Er2CCl2 in P-3m1 by HISS => largest local magnetic moment (spin contribution) 2.689 μB
Co2FeAl in Fm-3m by HSE06 => DOS within ~0.2 eV of EF 0.182 states/eV per atom, spin polarization near the Fermi level 50.88 %, largest local magnetic moment (spin contribution) 3.153 μB; vs observed: CoFe0.5Al0.5 (Pm-3m): ordered moment = 2.68 μB (film, 10 nm, for Fe, 300 K, XMCD sum rules)
Rb2Sc2P2S in I4/mmm by r2SCAN => volumetric mass density 3.007 g/cc, avg. NN distance rNN 2.770 Å, lattice parameter along the a axis 4.782 Å, unit cell dimension c 17.13 Å, avg. NN distance at the P site (4 neighbors) 2.912 Å
Ti2RuNi2Si5 in I4mm, I4mm order with 69% unlike pairs by r2SCAN => volume 12.7 Å^3/atom
La2Y3LuO9 in P3m1 by PBEsol => average electron effective mass 1.01 mₑ
ULa6O12 in R-3, rhombohedral, (0001) biaxial strain, ε = +1% by r2SCAN => direction-averaged hole mass mh (harmonic mean) 3.321 mₑ, strain energy 2.413 meV atom⁻¹, avg. in-plane stress (+ = tension) 2.302 GPa
Hf3ZrC3N in Amm2 by MN12-SX => DOS within ~0.2 eV of EF 0.130 states/eV per atom
CaTiF5 in C2/c by r2SCAN => lattice parameter along the a axis 9.078 Å, lattice parameter b 6.605 Å, unit cell dimension c 7.662 Å, volumetric mass density 2.915 g/cc, avg. NN distance rNN 1.993 Å, β angle of the conventional unit cell 114.9 °; vs observed: b = 6.614 Å (single crystal, X-ray diffraction, on the paper's own axes)
TiAl2BaO6 in P21/c, monoclinic, at a pressure of 2.5 GPa by PBEsol => computed lowest direct band-gap energy E_dir 3.090 eV
InScY6N8 in P2/m, monoclinic by PET-OMat-S (machine-learned potential) => volume 14.1 Å^3/atom
GaRuV in P63/mmc, hexagonal, same cell size and shape as VNiGa by r2SCAN => bulk elastic modulus 308 GPa
MgRbCsI4 in Cmcm, orthorhombic by r2SCAN+rVV10 (remark: doubtful: it includes the strain energy of another functional's geometry) => ΔHf -1.73 eV atom⁻¹